First-principles data

FeCoPtNi in Pmm2 (-0.8% uniaxial strain along [010]) was studied in DFT (PBEsol), where its magnetic moment equals 1.36 Bohr magnetons per atom. When unstrained Fe0.25Co0.25Ni0.25Pt0.25 (alloy, Fm-3m) is measured, the saturation moment per atom is 1.456 μB (50 K, isothermal magnetization curve).

ZrN in P63/mmc (+1% [0001] uniaxial strain, lateral dimensions fixed) was studied in AM05 (remark: doubtful), where its ⟨v_F⟩ equals 4.723 10⁵ m/s.

A two-dimensional structure of In3GaSe3S (under an in-plane biaxial strain of +1.2%) was studied in HSE06@PBE, where its valence band maximum below the vacuum level equals 6.41 eV.

Within DFT-LDA, Ba2HfZrO6 in P4/mmm (remark: doubtful: it includes the strain energy of another functional's geometry) is found to have a ΔH_f of -3.69 eV atom⁻¹.

Cu3In in Pm-3m was studied in rSCAN, where its electronic density of states near the Fermi level (within about 0.2 eV) equals 0.274 states/eV per atom and its ⟨v_F⟩ equals 12.25 10⁵ m/s.

Within SevenNet-0 (machine-learned potential), SnSiO4 in C2 (biaxially strained by -1.5% in the (100) plane) is found to have a volume of 18.0 Å³/atom.

Within SevenNet-l3i5 (machine-learned potential), Sr2PbTiO6 in Fm-3m (remark: without LO-TO splitting) is found to have a maximum zone-center phonon frequency (no LO-TO splitting) of 763 cm⁻¹.

Within DFT (PBEsol), NbTaCSi in Pmm2 is found to have a density of 9.163 g/cm^3, an average nearest-neighbour interatomic distance of 2.345 Å, a lattice parameter a of 2.877 Å, a length of lattice vector b of 3.030 Å, a lattice constant c of 6.526 Å and a mean distance between the tantalum site and the 4 closest atoms of 2.217 Å.

Within DFT (PBE), wurtzite MgTe is found to have a calculated band gap of 2.39 eV. Experiment gives it a band gap of 3.49 eV (β, wurtzite, direct).

Within DFT (PBEsol), InGa2AlO6 in Cm (-1.5% biaxial strain in the (010) plane) is found to have a lattice parameter a of 12.07 Å, a length of lattice vector b of 3.123 Å, a lattice constant c of 5.945 Å, a density of 5.759 g/cm^3, an average nearest-neighbour interatomic distance of 1.872 Å and a d_min(O–first shell) of 1.819 Å.

PbSi2 in Cm was studied in SCAN, where its electronic density of states near the Fermi level (within about 0.4 eV) equals 0.193 states/eV per atom.

Within DFT (PBEsol), Pb3ZnTe4 in R-3m (pressure: 6 GPa) is found to have a volume of 27.6 Å³/atom.

Zr3HfO8 in Pmm2 (+3% [001] uniaxial strain, lateral dimensions fixed) was studied in PET-MAD-S 1.6 (machine-learned potential), where its strain energy equals 8.605 meV per atom and its stress along the uniaxial loading direction (positive for tension) equals 7.734 GPa.

Within r2SCAN meta-GGA, TaMo3CN in Cm (biaxially strained by +2.25% in the (001) plane, cell otherwise fixed) is found to have an average nearest-neighbour interatomic distance of 2.132 Å, a d_min(C–first shell) of 2.135 Å and a first-shell C bond distance (max.) of 2.194 Å.

Within DFT (PBEsol), Ge2SbPO in Cm (biaxially strained by -1.5% in the (100) plane) is found to have a volume of 21.3 Å³/atom.

CrNbO4 in Cmmm (spins alternating (010) planes) was studied in HSE06 hybrid DFT, where its magnetic moment equals 0.00 Bohr magnetons per atom.

Within PBE+D3(BJ), HfCl in R-3m is found to have a ΔH_f of -1.36 eV atom⁻¹.

CoPdNi in P3m1 was studied in DFT (PBE), where its lattice parameter a equals 2.632 Å, its lattice constant c equals 6.295 Å, its density equals 9.849 g/cm^3, its average nearest-neighbour interatomic distance equals 2.508 Å, its d_min(Ni–first shell) equals 2.446 Å and its first-shell Ni bond distance (max.) equals 2.674 Å.

Within PET-MAD-S 1.6 (machine-learned potential), Pb2SSe in R-3m is found to have a volume of 28.1 Å³/atom.

YGa2Al3N6 in P3m1 was studied in r2SCAN meta-GGA, where its effective mass of electrons equals 0.29 m0.

Al3As2Sb in P3m1 was studied in DFT (PBEsol), where its ΔH_f equals -0.30 eV atom⁻¹.

Within rSCAN, MoFeCu2 in Pmmm is found to have an electronic density of states near the Fermi level (within about 0.4 eV) of 0.734 states/eV per atom and a maximum site-projected spin moment of 2.575 μB.

Within optB88-vdW, Ta5TiC6 in C2/m (biaxially strained by +3% in the (001) plane) is found to have an electronic density of states near the Fermi level (within about 0.4 eV) of 0.337 states/eV per atom.

Cu2In2S3Se in C2 was studied in r2SCAN meta-GGA, where its volume equals 22.0 Å³/atom.